Calculated properties

With DFT (r2SCAN), we obtain for ordered Ta$_{1.5}$Nb$_{0.5}$Se$_{5}$ (space group Pm) a computed electronic band gap of 0.71 eV. Measurements on InP (P63mc) find a band gap of 1.42 eV (nanostructure, 300 K, photoluminescence). With GW (G₀W₀@PBE), we obtain for wurtzite InP (space group P63mc) a computed electronic band gap of 1.06 eV. In experiments on W (Im-3m), the bulk modulus is 323.2 GPa (300 K). With SevenNet-l3i5 (machine-learned potential), we obtain for W a bulk modulus of 322 GPa. Calculations on SrCoSiO4 (space group Pnma) with DFT (r2SCAN) yield a maximum atom-resolved spin moment of 2.690 μ_B. With SCAN, we obtain for In$_{2}$NP (space group P3m1) a formation energy of -0.02 eV atom⁻¹. Measurements on AlP (zincblende, F-43m) find a Vickers hardness of 9.4 GPa. With DFT (r2SCAN), we obtain for wurtzite AlP a single-crystal elastic constant C13 of 43.98 GPa, a single-crystal elastic constant C33 of 185.8 GPa, a single-crystal elastic constant C44 of 41.02 GPa, a ν$_{VRH}$ of 0.267, an estimated Vickers hardness (empirical correlation) of 7.537 GPa and an aggregate compressional wave velocity V$_{P}$ of 8.194 km/s. With RPBE, we obtain for Ge (space group I4/mmm) (started as I4/mmm) (remark: doubtful: it includes the strain energy of another functional's geometry) an energy difference ΔE relative to the diamond-type (A4) structure of 357.2 meV per atom. With DFT (r2SCAN), we obtain for ThAl2C (space group R-3m) a crystallographic density D$_{x}$ of 6.317 g/cm³, a mean nearest-neighbor separation of 2.117 Å, a lattice parameter a of 8.596 Å, a unit cell dimension c of 11.02 Å and a mean first-shell distance ⟨R⟩ for the Al site of 1.845 Å. Calculations on Br$_{5}$GeIRb$_{2}$Sn (space group Pmmm) with PET-OMat-S (machine-learned potential) yield a wavenumber of the lowest-lying optical phonon at the Brillouin zone centre (negative if imaginary) of -119.9 cm^-1. Calculations on HfO$_{6}$SnSrZr (space group R3m) (-1% biaxial strain in the (0001) plane) with DFT-PBE (remark: doubtful) yield a hole effective mass m$_{h}$* harmonically averaged over directions of 1.248 m_e. Calculations on Ti (space group I4/mmm) with PW91 (remark: doubtful: it includes the strain energy of another functional's geometry) yield an E − E(P6/mmm) of 101.2 meV per atom. Calculations on CoRu$_{2}$Sn (space group Fm$\bar{3}$m) with DFT (r2SCAN) (remark: doubtful) yield an aggregate compressional wave velocity V$_{P}$ of 5.400 km/s, a speed of sound (shear waves, polycrystal) of 2.666 km/s and a Debye temperature from elastic constants of 363.0 K. Calculations on cubic MoO$_{3}$Pb with SevenNet-l3i5 (machine-learned potential) yield a bulk modulus of 157 GPa. Calculations on CaGeHgSe$_{3}$ (space group P$\bar{6}$) with DFT (r2SCAN) yield an atomic volume of 31.5 Å3/atom. With DFT-PBEsol, we obtain for a sheet of NaGaSe2 (on the lattice of InGaSe2) a density of electronic states g(E) within roughly 0.2 eV on either side of the Fermi level of 1.270 states/eV per atom. Calculations on AlIn$_{2}$N$_{4}$Sc (space group P3m1) with DFT-PBEsol (remark: without LO-TO splitting) yield a highest optical phonon frequency at Γ of 720 cm^-1.